Computed values

Ir2HfSc, (100) thin film, about 9 Å thick ({110} on the underlying cubic axes), with Cu for the outermost Ir by DFT-PBEsol -> WF 3.59 eV
wolframite-type ScTaO4 in P2/c, Ir substituting for Ta, 25% Ir by OFR2 -> total spin moment per cell 1.999 Bohr magnetons, largest local magnetic moment (spin contribution) 1.046 Bohr magnetons
cubic Laves phase Co2Hf by DFT-r2SCAN -> density of states N(E) averaged over approximately E_F ± 0.4 eV 0.723 states/eV per atom, largest local magnetic moment (spin contribution) 1.291 Bohr magnetons
V2MoAu in P4/nmm, (100) surface, 9.2 Å film by r2SCAN+SOC -> WF 4.02 eV
BaAl4 in I4/mmm, K substituting for Ba, 11.1% K by DFT-r2SCAN -> unit-cell parameter a 4.545 Å, c lattice constant 11.36 Å, mean dopant–neighbour distance over the 16 closest atoms 3.548 Å, relative change in mean atomic volume -0.376 %
hexagonal TaHfB4 in P6/mmm, (11-20) slab, 6.2 Å film by DFT-r2SCAN -> WF 4.70 eV
Mn3ZnF8 in C222 by CAM-B3LYP (remark: not the ground state) -> calculated width of the largest electronic gap close to E_F 6.958 eV, calculated HOMO-LUMO gap 6.958 eV, largest local magnetic moment (spin contribution) 4.488 Bohr magnetons
monoclinic VZrO4 in P2/c, neutral vacancy on the vanadium sublattice, 24-atom cell, from the pure elements by DFT-PBEsol -> E_f 7.49 eV
Sr2ZnPAs in Cmc21, (110) surface, 8.2 Å film by HISS (remark: doubtful: it includes the strain energy of another functional's geometry) -> specific surface energy 0.86 J m-2
tetragonal Zr5S4 in I4/m by PET-OMat-S (machine-learned potential) -> polycrystalline shear modulus in the Voigt-Reuss-Hill approximation 48.44 GPa, Young's modulus (Voigt–Reuss–Hill average) 123.3 GPa, C11 135.3 GPa, C12 75.50 GPa, C13 54.74 GPa, C33 176.1 GPa
tetragonal Al3AgMn2 in P4/mmm, neutral vacancy on the Al sublattice (next to 4 Al and 8 Mn), 24-atom cell, from the pure elements by DFT-PBEsol -> E_f 2.91 eV
monoclinic Sn2Si6C5Ge3 in Pm, neutral Ge-on-Sn antisite defect (next to 2 C), 32-atom cell, from the pure elements by r2SCAN+SOC (remark: doubtful: it includes the strain energy of another functional's geometry) -> E_f -1.18 eV
bcc V, (10-10) slab, 11.1 Å film by TM -> calculated energy gap 0.00 eV [observed: bulk V (Im-3m): band gap 0 eV (a metal, no gap)]
tetragonal Ag2RhMg3 in P4/mmm by DFT-HSE06 -> calculated energy gap 0.00 eV
triclinic CaGe2O5, W dopant on a Ca site, 1 in 4 by DFT-r2SCAN (remark: doubtful: the result may have an error that comes from the set-up or the analysis) -> mean dopant–neighbour distance over the 8 closest atoms 2.424 Å
monoclinic AuScBaTe3 in P21/m, (001) slab, 9.6 Å film by HSEsol -> ionization potential (IP) 5.19 eV
cubic DyBa2SbS6 in Fm-3m by r2SCAN+SOC -> density of states N(E) averaged over approximately E_F ± 0.4 eV 0.361 states/eV per atom, largest local magnetic moment (spin contribution) 4.694 Bohr magnetons, maximum magnitude of the site-projected orbital moment 1.040 Bohr magnetons
NaCdSb in P4/nmm, Hg substituting for Cd, 1 in 8 by DFT-r2SCAN -> unit-cell parameter a 4.643 Å, c lattice constant 7.677 Å, mean dopant–neighbour distance over the 12 closest atoms 3.252 Å, relative change in mean atomic volume -0.021 %
Zr4Ru7Si6 in Im-3m, neutral Ru vacancy (12-fold site), 34-atom cell by DFT-PBEsol -> density of states N(E) averaged over approximately E_F ± 0.4 eV 0.625 states/eV per atom
orthorhombic Sn2Cu3Co3 in Pmmm by HISS -> calculated energy gap 0.00 eV
tetragonal ZrGe5N8 in I-4, neutral vacancy on the N sublattice (next to 3 Ge), 28-atom cell by DFT-r2SCAN -> total spin moment per cell 1 Bohr magnetons, largest local magnetic moment (spin contribution) 0.126 Bohr magnetons
NiCuIn4, (101) film, about 7 Å thick ({111} on the underlying cubic axes) by DFT-r2SCAN -> density of states N(E) averaged over approximately E_F ± 0.2 eV 0.492 states/eV per atom
tetragonal Ga7PdY2 in P4mm, neutral H interstitial defect, 30-atom cell, from the pure elements by DFT-r2SCAN -> E_f 0.78 eV
orthorhombic TaHf2Ge6 in C222, (001) slab, 20.7 Å film by HSE03 -> density of states N(E) averaged over approximately E_F ± 0.2 eV 0.329 states/eV per atom
cubic CuRh2Si in Fm-3m, Pd dopant on a Rh site, 1 in 16 by DFT-HSE06 -> density of states N(E) averaged over approximately E_F ± 0.4 eV 0.236 states/eV per atom
triclinic NiCa2Te4O10Cl2 in P-1, neutral vacancy on the O sublattice (site 5 of 5), 38-atom cell, from the pure elements by DFT-PBEsol -> E_f 3.28 eV
V3B3C in Cmcm, (001) surface, 4.4 Å film by optB88-vdW -> WF 4.88 eV
orthorhombic NiScNO in Pmmm, neutral vacancy on the O sublattice, 32-atom cell by DFT-r2SCAN -> calculated width of the largest electronic gap close to E_F 0.541 eV, calculated HOMO-LUMO gap 0.541 eV
monoclinic Ge3S2I2 in C2/m, ultrathin sheet, 2 layers by HISS+SOC -> calculated energy gap 1.79 eV
monoclinic Ga6Te2Se3S in Cm, ultrathin sheet, 1 layer by revTPSS (remark: doubtful: it includes the strain energy of another functional's geometry) -> formation energy from the elements -0.48 eV atom⁻¹
trigonal Au3Pt2Y3 in P31m, neutral Pt-on-Au antisite defect, 24-atom cell, from the pure elements by DFT-HSE06 (remark: doubtful: it includes the strain energy of another functional's geometry) -> E_f -0.58 eV
LaHfNO2 in I212121, C substituting for N, 1 in 6 by r2SCAN+D3(BJ)-ATM -> total spin moment per cell 1 Bohr magnetons, largest local magnetic moment (spin contribution) 0.488 Bohr magnetons